First-principles data

Fe3Ge (Pm-3m) by DFT-LDA -> near-Fermi-level density of states (DOS, window half-width ≈ 0.2 eV) 0.736 states/eV per atom, ⟨vF⟩ 2.618 10⁵ m/s, spin polarization near EF -65.85 %, largest local spin magnetic moment μ_spin 2.186 μ_B [measured: ordered moment = 2.2 μB (for Fe, magnetization and Mossbauer spectroscopy)]